1. rhombohedral BiAl(BO3)2 (space group R-3): HSE calculated E_g 5.60 eV
2. M'-type LuTaO4: G0W0 from r2SCAN, with spin-orbit coupling where it matters, averaged at 300 K, over all directions mean effective mass of conduction electrons from one-shot GW 2.27 m_e
3. calcite LuBO3: r2SCANh volume 11.2 Å^3/atom [experiment: volume 11.31 Å³/atom (diffraction)]
4. orthorhombic Zr6MnZn5 (011) surface (space group Immm), NSP calculation: r²SCAN specific surface energy 1.84 J/m²